Cs3CoI5 (Pnma): calculated and measured properties

Volume: calculated: r2SCAN+U+rVV10 46.06 Å³/atom | expt.: 47.30 Å³/atom (diffraction)